DFT results

Crystal  Symmetry  Case  Theory  Remark  Result  experiment
Cs2KNaOAt2  Immm  -  LDA  -  formation enthalpy -1.41 eV atom⁻¹  -
CoNiCuAl₂  P3m1, No. 156  applied [0001]–[11̄00] shear of +1.5%  EAM (force field)  -  lowest zone-centre optic mode frequency (negative when imaginary) 112.7 cm^-1  -
Cs₂GeCl₅Br  I4mm, No. 107  -  r²SCAN  without LO-TO splitting  highest-frequency Γ mode without LO–TO splitting 297 cm^-1  -
Ag5BrI4  I4/mmm  -2% biaxial strain in the (110) plane  r²SCAN+D4  -  calculated VBM–CBM gap 1.03 eV  -
Sr2Cu  Fm-3m  on the lattice of Sr2Rh  r²SCAN  -  average Fermi velocity 3.830 10⁵ m/s; ħω_p (directional average) 3.810 eV; direction-averaged resistivity scaling figure of merit (ρ0λ) 14.63 10⁻¹⁶ Ω m²  -
Mg₃Cd₃S₅Se  P3m1, No. 156  -  TASK  -  CBM effective mass 0.33 mₑ  -
Cu₄PtAl₅  P4/mmm, No. 123  -  r²SCAN  -  D_calc 7.303 g/cm3; average distance from each atom to its closest neighbor 2.575 Å; cell parameter a 3.046 Å; lattice parameter c 14.32 Å; ⟨d⟩ from the Cu site to its 14 NNs 2.748 Å  -
Ba2SrCaSe4  P2/m  -  r²SCAN  -  formation enthalpy -2.34 eV atom⁻¹  -
AlB4As5  R3m  -  GFN1-xTB (tight binding)  -  density of electronic states g(E) within roughly 0.2 eV on either side of the Fermi level 0.058 states/eV per atom  -
sphalerite (zinc sulphide)  -  (111)-plane biaxial strain: -1%  GGA-PBEsol  without LO-TO splitting  highest-frequency Γ mode without LO–TO splitting 287 cm^-1  unstrained ZnS (F-43m): highest zone-centre phonon 276.9 cm⁻¹ (inelastic neutron scattering at room temperature)
half-Heusler ZrPtSn  -  -  PET-OMAD-S (machine-learned potential)  -  lowest zone-centre optic mode frequency (negative when imaginary) 164.8 cm^-1  -
Fe₂Co₃Si  P3̄m1, No. 164  -  GGA-PBEsol  -  formation enthalpy -0.27 eV atom⁻¹  -
Ba₂SrCa₇Zn₂  I4mm, No. 107  fixed Ba₂SrCa₇Mg₂ cell  PET-OMat-S (machine-learned potential)  without LO-TO splitting  highest-frequency Γ mode without LO–TO splitting 164 cm^-1  -
Zn₂Hg₄Se₅Te  P3m1, No. 156  +3% biaxial strain parallel to (101̄0), zero out-of-plane strain  r²SCAN  -  lowest zone-centre optic mode frequency (negative when imaginary) 18.26 cm^-1  -
sodium gallate (NaGaO₂)  I4̄2d, No. 122  -  r²SCAN+rVV10  -  calculated VBM–CBM gap 3.36 eV  -
Ir2Cu2Pt  C2/m  -  PET-OMat-S (machine-learned potential)  -  bulk modulus 226 GPa  -